First-principles data

Q: What does PBEsol give for monoclinic AlAsLaP (space group Cm)?
A: The volume is 25 Å³ per atom.

Task: estimate the PBEsol result for hexagonal BaLiP (space group P-6m2).
Answer: volume 24 Å³ per atom

Q: What does HSE06 give for tetragonal CuOTeY (space group P4/nmm) (at 5 gigapascals)?
A: The volume is 18 Å³ per atom.

Task: estimate the PBEsol result for tetragonal CuF2O2Sr2 (space group I4/mmm).
Answer: volume 14 Å³ per atom

Q: What does WC give for CdHgSTe (space group Pmm2) (+1.6% biaxial strain in the (001) plane)?
A: The volume is 30 Å³ per atom.

Q: What does r²SCAN give for gamma′-Ni3Ti?
A: The volume is 11 Å³ per atom.
In experiments on Ni3Ti (P63/mmc), the volume is 11.67 Å³/atom (diffraction).

Q: What does PBEsol give for Sc6ZnGeN8 (space group P-42m)?
A: The volume is 14 Å³ per atom.

Task: estimate the SevenNet-0 (machine-learned potential) result for monoclinic PbSSeSn (space group C2/m).
Answer: volume 27 Å³ per atom

Task: estimate the HISS result for anti-CdI2-type dititanium monoxide.
Answer: volume 12 Å³ per atom

Q: What does MACE-MPA-0 (machine-learned potential) give for trigonal Ga3Ge2O14Pb3Sb (space group P321)?
A: The volume is 14 Å³ per atom.

Task: estimate the MS-B86bl result for tetragonal Ni2P2Zr (space group I4/mmm) (+0.5% isotropic strain within the (100) plane).
Answer: volume 13 Å³ per atom

Q: What does PET-MAD-S 1.6 (machine-learned potential) give for CsPbBr3 (space group R-3c)?
A: The volume is 41 Å³ per atom.
As measured, CsPbBr3 (Pnma) has a volume of 39.83 Å³/atom (diffraction).